t-ZrO2, -0.5% uniaxial strain along [001] by rigid-ion Morse (force field) (remark: doubtful) -> atomic volume 11.0 Å^3/atom [measured: unstrained ZrO2 (P42/nmc): volume 11.16 Å³/atom (diffraction)]
ordered PbS0.5Se0.5 (space group P21/m) by MACE-MPA-0 (machine-learned potential) -> ΔEf -0.56 eV per atom
Zn3Se2Te (space group P-3m1) by DFT (PBE) -> ΔEf -0.32 eV per atom
ordered Cd0.5Zn0.5Te (space group P-4m2) by DFT (PBE) (remark: without LO-TO splitting) -> ω_max(Γ) 159 cm-1
ordered GaTe0.5Se0.5, ultrathin sheet, +4.5% uniaxial strain along a shortest lattice vector, other dimensions held by PET-OMat-S+D3(BJ) (machine-learned potential) -> elastic strain energy 12.73 meV/atom, uniaxial stress (tension positive) 2.547 N/m
ordered In0.5Al1.5Se3 (space group Cm) by DFT (PBEsol) -> calculated band-gap energy 0.90 eV
ordered Zn0.5Cd0.5Ni2O4 (space group F-43m), spins ferromagnetic by PW91+U -> electronic DOS in a window of about ±0.4 eV centered on the Fermi energy 0.457 states/eV per atom, spin polarisation near the Fermi level 99.58 %, largest atomic spin magnetic moment 1.408 μB
trigonal Se (space group P3221), -1.5% uniaxial strain along [11-20] by HSE06@PBE -> calculated band-gap energy 0.94 eV [measured: unstrained Se (P3121): band gap 1.74 eV]
ordered Ta0.4Nb0.6N (space group C2/m), at 4 GPa by DFT (r2SCAN) -> electronic DOS in a window of about ±0.2 eV centered on the Fermi energy 0.376 states/eV per atom
CuCoNi (space group I4mm) by SevenNet-l3i5 (machine-learned potential) -> Voigt–Reuss–Hill shear modulus 78.91 GPa, aggregate Young's modulus Y (VRH) 208.5 GPa, elastic stiffness coefficient c11 342.1 GPa, elastic stiffness coefficient c12 94.82 GPa, elastic stiffness coefficient c13 160.8 GPa, elastic stiffness coefficient c33 235.9 GPa
YGa2AlN4 (space group Pm), +1.6% biaxial strain in the (001) plane by DFT (PBEsol) -> lattice parameter a 5.282 angstrom, b 3.358 angstrom, unit cell dimension c 5.776 angstrom, crystal density 5.047 g/cm3, average nearest-neighbor distance ⟨dNN⟩ 1.954 angstrom, minimum first-shell coordination distance d_min of Y 2.145 angstrom
LaAlO3 (space group I4/mcm) by DFT (PBE) (remark: doubtful: it includes the strain energy of another functional's geometry) -> relative energy vs. the Imma polymorph 0.48 meV/atom